{"formula": "NiSnO3 (nickel tin oxide)", "sg": "R-3", "case": "-2.25% strain along the [11-20] axis, no transverse cell relaxation", "xc": "hybrid DFT (HSE06)", "magnetic moment [Bohr magnetons per atom]": 0.40}
{"formula": "CaMnSiCO6", "sg": "R3", "xc": "DFT (r2SCAN)", "magnetic moment [Bohr magnetons per atom]": 0.50}
{"formula": "Sc-Ti-Mn compound ScTiMn4", "sg": "F-43m", "xc": "r2SCAN+rVV10", "remark": "doubtful", "magnetic moment [Bohr magnetons per atom]": 0.58}
{"formula": "Mg2MnI6", "sg": "C2/m", "xc": "PBEsol+SOC", "magnetic moment [Bohr magnetons per atom]": 0.55}
{"formula": "BaSrFe2O6", "sg": "Fm-3m", "xc": "DFT-LDA", "magnetic moment [Bohr magnetons per atom]": 0.67}
{"formula": "cubic ZrMnF6", "case": "-1% (001) biaxial strain", "xc": "r2SCAN+rVV10", "magnetic moment [Bohr magnetons per atom]": 0.62}
{"formula": "CaInFeF6 (calcium indium iron fluoride)", "sg": "P3m1", "xc": "DFT (PBEsol)", "magnetic moment [Bohr magnetons per atom]": 0.56}
{"formula": "Co2B (cobalt boride)", "sg": "I4/mcm", "case": "+1.6% biaxial strain parallel to (001), zero out-of-plane strain", "measured": "unstrained Co2B (I4/mcm): saturation moment per atom = 0.5222 μB (single crystal, easy-axis spontaneous magnetization from Arrott-Belov plots)", "xc": "DFT (r2SCAN)", "magnetic moment [Bohr magnetons per atom]": 0.91}
{"formula": "BeMn3Te4 (beryllium manganese telluride)", "sg": "P3m1", "case": "keeping the BeCd3Te4 lattice", "xc": "DFT (r2SCAN)", "magnetic moment [Bohr magnetons per atom]": 1.88}
{"formula": "MnCs2Cl5Br", "sg": "I4mm", "xc": "r2SCAN+rVV10", "magnetic moment [Bohr magnetons per atom]": 0.33}
{"formula": "CrSe2 (chromium selenide)", "sg": "Pa-3", "xc": "HISS", "magnetic moment [Bohr magnetons per atom]": 0.67}
{"formula": "Cu-Ni-Co compound CuNiCo4", "sg": "F-43m", "xc": "DFT (r2SCAN)", "magnetic moment [Bohr magnetons per atom]": 1.39}
{"formula": "Co3RhO8 (cobalt rhodium oxide)", "sg": "R-3m", "xc": "r2SCAN+D3(BJ)", "remark": "doubtful", "magnetic moment [Bohr magnetons per atom]": 0.06}
{"formula": "LiFeF4 (lithium iron fluoride)", "sg": "Cmmm", "case": "[100] axis strained uniaxially by +1.6%", "xc": "DFT (PBEsol)", "magnetic moment [Bohr magnetons per atom]": 0.00}
{"formula": "MgNdCo2P2", "sg": "P-3m1", "xc": "PBEsol+SOC", "magnetic moment [Bohr magnetons per atom]": 0.55}
{"formula": "Fe3Co4Ge (iron cobalt germanide)", "sg": "P4/mmm", "xc": "DFT (PBEsol)", "magnetic moment [Bohr magnetons per atom]": 1.78}
{"formula": "MgNiO2 (magnesium nickel oxide)", "sg": "I4_1/amd", "case": "-1% (001) biaxial strain", "xc": "OFR2", "remark": "not the ground state", "magnetic moment [Bohr magnetons per atom]": 0.50}
{"formula": "CuAu-I-type PdMn", "case": "[001] axis strained uniaxially by +3%", "xc": "HSEsol", "magnetic moment [Bohr magnetons per atom]": 0.00}
{"formula": "AgCu2GaO4 (silver copper gallium oxide)", "sg": "I-42m", "xc": "DFT (PBEsol)", "magnetic moment [Bohr magnetons per atom]": 0.25}
{"formula": "Mn-Os-Al compound MnOs2Al3", "sg": "Cmmm", "case": "keeping the MnFe2Al3 lattice", "xc": "MS1", "magnetic moment [Bohr magnetons per atom]": 0.00}
{"formula": "NiGa2S4 (nickel gallium sulfide)", "sg": "C2/m", "case": "[010] axis strained uniaxially by -1.5%", "xc": "r2SCAN+rVV10", "magnetic moment [Bohr magnetons per atom]": 0.00}
{"formula": "V-Ta-Pt compound VTa5Pt2", "sg": "P-4m2", "xc": "WC", "magnetic moment [Bohr magnetons per atom]": 0.07}
{"formula": "CoNiCu", "sg": "I4mm", "xc": "PBEsol+SOC", "magnetic moment [Bohr magnetons per atom]": 0.73}
{"formula": "OsHBr6", "sg": "C2/m", "case": "4 GPa", "xc": "mBEEF", "magnetic moment [Bohr magnetons per atom]": 0.00}